Crystal	Space group	Case	Theory	Remark	Mean atomic volume [Å^3/atom]	measured
MnAgZnIn	P4mm	-	PBEsol	doubtful: it relaxed to a cell whose proportions differ from the given one's by over 8%	15.9	-
GaAl₄P₅	I4̄	(001)-plane biaxial strain: -1.6%	PET-OMAD-S+D3(BJ) (machine-learned potential)	-	19.6	-
SrZnCdF₆	P312	(0001)-plane biaxial strain: -1%	HSE06	-	15.5	-
InAlP2	P-4m2	-	PBEsol	-	22.8	-
MgSc2In	C2/m	-	PET-OMat-S (machine-learned potential)	-	22.6	-
Cu₂Se (cuprous selenide)	Pn3̄m	-	HSE06	-	24.0	Cu2Se (F-43m): volume 16.60 Å³/atom (diffraction)
CoIr₂NiSi₂	I4̄	-	r2SCAN	-	13.5	-
baddeleyite-type NbNO	-	-	HSE06	-	10.6	volume 10.65 Å³/atom (diffraction)
Zr₂MoCN	C2	-	HSE12s	-	13.3	-
TiPd₇	Fm3̄m	(001)-plane biaxial strain: +1.5%	PBEsol	-	14.7	-
IrPdCuGa	F-43m	at 5 GPa	PBEsol	-	13.0	-
In2AlGaN3As	Cm	-	HSE06	-	15.7	-
Sc₂CF₂	P3̄m1	-	r2SCAN+D3(BJ)	-	12.2	-
ZnSc₂HfO₆	R3̄	-	MACE-MPA-0 (machine-learned potential)	-	12.6	-
CrMoSi₃C₅	R3m	-	HSE12s	-	11.0	-
LaRu₂SiAs	I4mm	at p = 2 GPa	HISS+SOC	-	17.5	-